Simulation summary

Compound & Symmetry & Case & Method & Remark & Result & experimental value \\
\hline
orpiment (As2S3) & - & uniaxially strained by -2.4% along [001] & r²SCAN+D3(BJ) & - & a-axis length 4.339 Å; unit-cell parameter b 9.675 Å; c-axis lattice parameter 11.88 Å; ρ 3.478 g cm⁻³; mean nearest-neighbor separation 2.260 Å; shortest S–neighbor distance in the first coordination shell 2.250 Å & As2S3 (monoclinic alpha (orpiment), P21/c): a = 4.263, b = 9.606, c = 12.184 Å (300 K, P21/c setting, synchrotron powder XRD, on the paper's own axes); unstrained As2S3 (auripigment (orpiment), P21/c): density = 3.49 g/cm³ \\
monoclinic B1 Cl5 Ge1 H3 N1 Si1 & P2_1/m & - & LDA & - & V/N 17.9 Å³/atom & - \\
NbTiN & P4/nmm & - & r2SCAN & - & D(E) averaged from about 0.2 eV below to about 0.2 eV above E_F 0.378 states/eV per atom; isotropic shear modulus μ (Hill approximation) 85.56 GPa; isotropic Young's modulus in the Voigt–Reuss–Hill (VRH) scheme 225.9 GPa; elastic stiffness c11 376.3 GPa; elastic stiffness c12 171.6 GPa; elastic stiffness c13 142.7 GPa & - \\
tetragonal Ag1 Sb2 U1 & P4/nmm & - & PET-OMat-S (machine-learned potential) & - & E_form -0.22 eV atom⁻¹ & - \\
monoclinic Hf1 S2 Se2 Ti1 & Cm & - & HSE12s & - & calculated lowest direct band-gap energy E_dir 0.814 eV & - \\
tetragonal SnO & - & uniaxially strained by -2.4% along [110] & HSE06+D3(BJ) & - & V/N 16.3 Å³/atom & unstrained SnO (P4/nmm): volume = 17.48 Å³/atom (diffraction) \\
Gd3NbO7 & C2221 & - & TM & - & largest on-site spin moment 6.749 μB & - \\
monoclinic Hf5 O12 Ta1 & C2/m & - & PET-OMat-S (machine-learned potential) & - & bulk modulus K 215 GPa & - \\
orthorhombic Ag2 Bi1 In4 Sb1 Se4 & C222 & - & PBEsol & without LO-TO splitting & top zone-centre optical mode 190 cm⁻¹ & - \\
monoclinic Bi2 Cl1 S3 Sc1 Se1 & Cm & (001) plane strained biaxially by +1.5% & PBEsol & doubtful: it relaxed to a cell whose proportions differ from the given one's by over 8% & V/N 23.4 Å³/atom & - \\
MgC12 & - & sheet & r2SCAN & - & calculated band gap E_g 0.00 eV & - \\
ScCuAl4Ge2 & R-3m & - & PBEsol & without LO-TO splitting & top zone-centre optical mode 316 cm⁻¹ & - \\